Simulation summary

hexagonal RbZrBr3 (space group P63/mmc, hexagonal) by DFT (r2SCAN) → density of states within about 0.2 eV of the Fermi level 0.492 states/eV per atom
hexagonal Ru2B3 (space group P63/mmc, hexagonal), at 15 GPa by DFT (PBEsol) → volume 9 Å³ per atom [experiment: Ru2B3 (P63/mmc) at ambient pressure: volume = 9.36 Å³/atom (diffraction)]
BaPd2As2 (space group P4/mmm), at 3 GPa by DFT (PBEsol) → volume 20 Å³ per atom
monoclinic Ag3HfF7 (space group Cm, monoclinic) by AM05 → calculated band gap 1.6 eV
VBSe (space group R-3m) by rVV10 → energy of formation -0.7 eV per atom
NiAl3 (space group Pmmm), -1.6% biaxial strain in the (010) plane by hybrid DFT (HSE06) → density of states within about 0.2 eV of the Fermi level 0.299 states/eV per atom, mean Fermi velocity 9.727 10⁵ m/s
rhombohedral Cd3ZnTe4 (space group R3m, rhombohedral) by SevenNet-l3i5 (machine-learned potential) → shear modulus (Hill average) 13.24 GPa, Young's modulus (Hill average) 35.42 GPa, elastic constant C11 57.40 GPa, elastic constant C12 27.38 GPa, elastic constant C13 23.49 GPa, elastic constant C33 63.38 GPa
tetragonal KGaSiS4 (space group I-4, tetragonal) by SevenNet-l3i5 (machine-learned potential) → lowest optical phonon at the zone centre (negative if imaginary) 68.79 cm⁻¹
hexagonal HfMo6P4 (space group P-6m2, hexagonal), at 6 GPa by HSEsol → calculated band gap 0.0 eV
Fe2S3 (space group R-3c) by DFT (PBEsol) → energy of formation -0.6 eV per atom
tetragonal BePb3S4 (space group I-42m, tetragonal) by DFT (PBEsol) → volume 28 Å³ per atom
BaAl2O4 (space group P6322), +2.4% uniaxial strain along [0001], other dimensions held by PET-MAD-S 1.6 (machine-learned potential) → energy relative to the unstrained cell 5.745 meV/atom, uniaxial stress, positive in tension 5.061 GPa
tetragonal SrLa2Te2F4 (space group I4/mmm, tetragonal), -1% uniaxial strain along [001] by hybrid DFT (HSE06) → calculated band gap 1.4 eV
monoclinic C6H18BGaO (space group P21/c, monoclinic), at 2 GPa by rVV10 → hole mass (harmonic mean over directions) 3.664 m_e
cubic BiTe (space group Fm-3m, cubic) by DFT (r2SCAN) (remark: doubtful) → mean Fermi velocity 12.18 10⁵ m/s
rhombohedral Pb4CdSe3Te2 (space group R-3m, rhombohedral) by GFN1-xTB (tight binding) → volume 27 Å³ per atom
trigonal ZrN2O6F2 (space group P-3m1, trigonal) by vdW-DF3-opt2 → volume 12 Å³ per atom
Sc3Au2Hg (space group P4/mmm) by HSE12s → volume 20 Å³ per atom
monoclinic Mo3WSe8 (space group Pm, monoclinic) by HSE06+D3 → calculated band gap 1.5 eV
CuPt4Ni3 (space group I4/mmm) by r2SCAN+rVV10 → net moment 0.5 μB per atom
tetragonal Mg4ZnSeTe4 (space group I-4m2, tetragonal) by DFT (PBEsol) → energy of formation -0.8 eV per atom
γ-GeSe (space group P63mc, hexagonal) by hybrid DFT (HSE06) → calculated band gap 0.2 eV [experiment: GeSe (P63mc): optical gap = 0.5 eV (nanostructure, doped, 295 K, synchrotron FTIR absorbance)]
Ca3Sn2O7 (space group I4/mmm) by OFR2 → hole mass (harmonic mean over directions) 1.212 m_e
Mn2Pd4InSn (space group R-3m), spins alternating (10-10) planes by BEEF-vdW → density of states within about 0.4 eV of the Fermi level 0.529 states/eV per atom, largest spin moment on one atom 4.067 μB, energy relative to the ferromagnetic start 45.28 meV per Mn atom
cubic Pd7Ge (space group Fm-3m, cubic), +2.4% biaxial strain in the (001) plane, other dimensions held by DFT (r2SCAN) → mean distance to the nearest neighbour 2.794 Å, shortest distance from Ge to its first shell of neighbours 2.794 Å, longest distance from Ge to its first shell of neighbours 2.827 Å
monoclinic BaV3O8 (space group C2/m, monoclinic), +2% biaxial strain in the (001) plane by DFT (r2SCAN) → density of states within about 0.4 eV of the Fermi level 0.170 states/eV per atom, spin polarisation near the Fermi level 98.30 %, largest spin moment on one atom 0.908 μB, energy relative to the unstrained cell 3.731 meV/atom, mean in-plane stress, positive in tension 2.117 GPa
Hf3VO8 (space group P-4m2) by DFT (r2SCAN) → net moment 0.1 μB per atom
tetragonal Sc2FeAl4Sn2 (space group I4/mmm, tetragonal) by SevenNet-l3i5 (machine-learned potential) → volume 19 Å³ per atom
monoclinic CoMnS3 (space group P21/m, monoclinic) by PBEsol+SOC → density of states within about 0.2 eV of the Fermi level 0.459 states/eV per atom, largest spin moment on one atom 2.238 μB, largest orbital moment on one atom, in size 0.004 μB
Hf3SSe3Te2 (space group Cm) by HSE12s → calculated band gap 0.4 eV
WRe4Al (space group F-43m) by vdW-DF-cx → density of states within about 0.2 eV of the Fermi level 0.880 states/eV per atom
tetragonal Tl2MgBr2Cl2 (space group I4/mmm, tetragonal) by DFT (PBEsol) → bulk modulus 27 GPa